Calculated properties

[GGA-PBEsol] rhombohedral In2Ga3PAs4 (space group R3m, no. 160): V/N = 24 A^3/atom
[OFR2] TiNbZn2 (space group P4/mmm), -1% uniaxial strain along [100]: V/N = 15 A^3/atom
[GGA-PBEsol] rhombohedral ordered Sr1.75Ca0.25As (space group R3m, no. 160): lowest optical-branch frequency at the BZ center (negative for an imaginary mode) = 46.00 1/cm
[GGA-PBEsol] hexagonal NiSn (space group P6_3/mmc, no. 194), +1.5% uniaxial strain along [0001], other dimensions held: D(E) averaged from about 0.2 eV below to about 0.2 eV above E_F = 0.533 states/eV per atom, average Fermi velocity = 6.873 10⁵ m/s, strain energy per atom = 2.292 meV per atom, uniaxial tensile stress (negative in compression) = 2.888 GPa
[DD-RSH-CAM] monoclinic In2Ga2AsSb3 (space group Cm, no. 8), at 3 GPa: theoretical VBM–CBM gap = 0.7 eV
[HSE] rhombohedral AuAgCl6 (space group R-3, no. 148), -0.5% biaxial strain in the (0001) plane: theoretical lowest direct bandgap = 1.590 eV
[PET-OMat-S (machine-learned potential)] Mo2RhPt (space group Pmmm): V/N = 15 A^3/atom
[optB88-vdW] cubic HfCu3S4 (space group P-43m, no. 215): V/N = 21 A^3/atom
[WC] orthorhombic Hf2PtPd (space group Amm2, no. 38): D(E) averaged from about 0.2 eV below to about 0.2 eV above E_F = 0.552 states/eV per atom, average Fermi velocity = 3.649 10⁵ m/s
[r²SCAN+SOC] monoclinic InGa2Al3As4Sb2 (space group Cm, no. 8), +3% uniaxial strain along [100]: theoretical VBM–CBM gap = 0.3 eV
[r²SCAN] rhombohedral Ta2GaB (space group R3m, no. 160), on the lattice of Ta2GaC: theoretical VBM–CBM gap = 0.0 eV
[GGA-PBEsol] delafossite PtCoO2: V/N = 10 A^3/atom
[RS-DDH] vacancy-ordered double perovskite Rb2SnCl6, +2% uniaxial strain along [001]: theoretical VBM–CBM gap = 5.5 eV [lab value: unstrained Rb2SnCl6 (Fm-3m): optical gap 4.42 eV (powder, diffuse reflectance)]
[HSE] orthorhombic Ca2SrMg (space group Cmmm, no. 65): theoretical VBM–CBM gap = 0.0 eV
[optB88-vdW] trigonal Mn3HgS2Te2 (space group P3m1, no. 156) (remark: not the ground state; doubtful: it includes the strain energy of another functional's geometry): E_f = -0.2 eV/atom
[HSE] rhombohedral ordered In0.6Ga0.4Bi (space group R3m, no. 160): D(E) averaged from about 0.2 eV below to about 0.2 eV above E_F = 0.049 states/eV per atom
[HSE06+BSE] orthorhombic LiHfNO (space group Pmmn, no. 59): index of refraction n at a wavelength of 589 nm accounting for electron-hole attraction = 2.495
[r²SCAN+rVV10] cubic Mn2CoIn (space group F-43m, no. 216) (remark: not the ground state): V/N = 14 A^3/atom
[r²SCAN+D3(BJ)] orthorhombic Sc3VO4Br4 (space group Fmm2, no. 42), at 1.5 GPa: V/N = 19 A^3/atom
[PBEsol+SOC] rhombohedral ThOsH6 (space group R-3m, no. 166), at 6 GPa (remark: without LO-TO splitting): top zone-centre optical mode = 2069 1/cm
[HSE] rhombohedral Ta2W4Mo (space group R-3m, no. 166), +1.6% uniaxial strain along [0001], other dimensions held: D(E) averaged from about 0.2 eV below to about 0.2 eV above E_F = 0.280 states/eV per atom, strain energy per atom = 5.237 meV per atom, uniaxial tensile stress (negative in compression) = 6.055 GPa
[PET-MAD-S 1.6 (machine-learned potential)] CaZrO3 (space group Pm-3m), on the lattice of CaGeO3: lowest optical-branch frequency at the BZ center (negative for an imaginary mode) = -337.0 1/cm
[PET-OMAD-S (machine-learned potential)] monoclinic Ta8Zr3Nb (space group C2/m, no. 12): transverse wave speed c_T in a polycrystalline solid = 1.228 km/s, θ_D from elastic constants = 156.9 K
[vdW-DF2] tetragonal ZnHfBi (space group P4/nmm, no. 129): D(E) averaged from about 0.2 eV below to about 0.2 eV above E_F = 0.511 states/eV per atom
[LDA] Ba6MgZnSe8 (space group R32): V/N = 31 A^3/atom
[HSEsol+SOC] cubic Mo3Ru (space group Pm-3n, no. 223): theoretical VBM–CBM gap = 0.0 eV [lab value: band gap 0 eV (A15, a metal, no gap)]
[PET-MAD-S 1.6 (machine-learned potential)] orthorhombic Al3PAs2 (space group Imm2, no. 44) (remark: without LO-TO splitting): top zone-centre optical mode = 413 1/cm
[GGA-PBEsol] high-pressure clinoenstatite (MgSiO3), at 8 GPa: lowest optical-branch frequency at the BZ center (negative for an imaginary mode) = 161.7 1/cm
[PET-OMat-S (machine-learned potential)] trigonal Cd3ZnS3Te (space group P3m1, no. 156): single-crystal elastic constant C44 = 14.35 GPa, Poisson's ratio (Voigt–Reuss–Hill average) = 0.352, longitudinal acoustic velocity (polycrystalline average) = 3.783 km/s, transverse wave speed c_T in a polycrystalline solid = 1.809 km/s, θ_D from elastic constants = 202.1 K
[GGA-PBEsol] tetragonal LuGa2Ge2 (space group I4/mmm, no. 139), on the lattice of LaGa2Ge2: theoretical VBM–CBM gap = 0.0 eV
[GGA-PBEsol] hexagonal CsZnP (space group P6_3/mmc, no. 194): B_0 = 38 GPa
[rVV10] α-Bi2SeO5 (space group Aem2), +0.8% uniaxial strain along [001]: V/N = 16 A^3/atom [lab value: unstrained Bi2SeO5 (Aem2): volume 15.91 Å³/atom (293 K, diffraction)]